tetragonal Cu3 Rh4 (space group I4/mmm) / r²SCAN / resistivity times mean free path along worst axis 10.5 ×10⁻¹⁶ Ω m² / spin polarisation of current -1 %
tetragonal Pt2 Zr3 (space group P4/mbm) / r²SCAN / formation energy -0.92 eV per atom
monoclinic Ag2 Se6 Sn3 (space group C2/m) / r²SCAN / interband ε2 (0.5 eV) 21 / interband ε2 (0.75 eV) 7.2 / interband ε2 (1 eV) 3.6 / interband ε2 (1.25 eV) 3.3 / interband ε2 (1.5 eV) 4.1 / interband ε2 (2 eV) 12
tetragonal Au1 Na1 O1 (space group I4/mmm) / r²SCAN / volume 16.9 Å³ per atom
hexagonal Ag2 Al3 La1 (space group P6/mmm) / r²SCAN / elastic constant (C11) 150 GPa / elastic constant (C12) 59.0 GPa / elastic constant (C13) 54.6 GPa / elastic constant (C33) 171 GPa / elastic constant (C44) 57.9 GPa
rhombohedral Gd1 H6 Ir1 (space group R-3m) / r²SCAN / electron mass (in the ab plane) 7.1 m_e / electron mass (along c) 10 m_e
cubic Co1 Mn1 Ni1 Zn1 (space group F-43m) / r²SCAN / permittivity at 633 nm (ε1) -2.0 / permittivity at 633 nm (ε2) 27
CsLaTiS4 (space group P212121) / r2SCAN+rVV10 / quadrupole coupling size (La) 31.4 MHz / highest NQR line (La) 6.45 MHz / field gradient Vzz (Ti) -3.26 ×10²¹ V/m² / field gradient's asymmetry (Ti) 0.84 / quadrupole coupling size (Ti) 19.5 MHz / highest NQR line (Ti) 3.85 MHz
C12H11NO3S2 (space group P-1) / r2SCAN+rVV10 / mean Bader charge (C) 0.30 e / mean Bader charge (H) 0.09 e / mean Bader charge (O) -1.19 e / mean Bader charge (N) -1.29 e / mean Bader charge (S) 0.16 e
trigonal Ca1 Np1 O6 Pt1 (space group P-31c) / r²SCAN / mean Bader charge (Ca) 1.66 e / mean Bader charge (Pt) 1.62 e / mean Bader charge (Np) 2.77 e / mean Bader charge (O) -1.01 e
Ni2VSe4 (space group C2/m) / r²SCAN / shear modulus 44.8 GPa / Young's modulus 112 GPa / Poisson ratio 0.25 / density 6.39 g/cm³ / hydrostatic bulk modulus 74.5 GPa / universal anisotropy index 0.09
orthorhombic Ag2 Ge1 Ra1 Se4 (space group I222) / HSE / calculated band gap 1.10 eV
Sr3Be2O5 (space group P21/c) / r²SCAN / bulk modulus 73 GPa
tetragonal Mg2 Pt1 Rh1 (space group P4/mmm) / r²SCAN / interband ε2 (3 eV) 9.3 / interband ε2 (5 eV) 5.2
rhombohedral Al4 As4 Se1 Zn1 (space group R3m) / r²SCAN / mean Bader basin volume (Zn) 15.3 Å³ / mean Bader basin volume (Al) 7.3 Å³ / mean Bader basin volume (As) 37.9 Å³ / mean Bader basin volume (Se) 32.4 Å³
DyNi4Si (space group Cmmm) / r²SCAN / states at the Fermi level per eV per atom of its element (Dy 5d) 0.43 / states at the Fermi level per eV per atom of its element (Ni 3d) 0.54 / states at the Fermi level per eV per atom of its element (Si 3p) 0.36
tetragonal Ba3 Cl2 O5 Tb2 (space group I4/mmm) / r²SCAN / bulk modulus 73 GPa
YAuSb (space group P63/mmc) / r²SCAN (remark: metallic, and in good metals electrons carry most of the heat) / bulk over shear modulus 2.27 / longitudinal sound speed 3.70 km/s / transverse sound speed 1.95 km/s / mean sound speed 2.18 km/s / Debye temperature 223 K / minimum lattice thermal conductivity 0.50 W/(m K)
CuAu9In2 (space group P4/mmm) / r²SCAN / unscreened plasma energy of free electrons 7.65 eV / least unscreened plasma energy over polarisations 7.35 eV / plasmonic quality −ε1/ε2 at 633 nm 1.3 / sunlight absorbed by an opaque piece 22 % / daylight through a 10 nm film 39 % / width of hyperbolic range 0.00 eV
triclinic C16H12MnN2O4 (space group P-1) / r2SCAN+rVV10 / electrons per atom (filled shells, C 2p) 2.5 / band centre from the valence band top (filled shells, C 2p) -6.09 eV / electrons per atom (filled shells, O 2p) 4.8 / band centre from the valence band top (filled shells, O 2p) -4.53 eV
tetragonal Cu4 Pd1 (space group I4/m) / r²SCAN / volume 12.2 Å³ per atom [measured: Cu4 Pd1 (P42/m): volume = 12.44 Å³/atom (diffraction)]
trigonal Ba2 Bi3 O9 Rb1 (space group P-3m1) / r²SCAN / states at Fermi level with spin-orbit coupling 0.09 per eV per atom
La3Cu2Al4 (space group C2/m) / r²SCAN / electrons per atom (filled shells, Al 3p) 2.2 / band centre from the Fermi level (filled shells, Al 3p) -1.99 eV
tetragonal Bi2 Mg2 Rb1 Tl1 (space group P4mm) / r2SCAN+rVV10 / field gradient Vzz (Rb) -0.66 ×10²¹ V/m² / field gradient's asymmetry (Rb) 0.00 / quadrupole coupling size (Rb) 2.12 MHz / highest NQR line (Rb) 1.06 MHz / field gradient Vzz (Mg) -0.45 ×10²¹ V/m² / field gradient's asymmetry (Mg) 0.16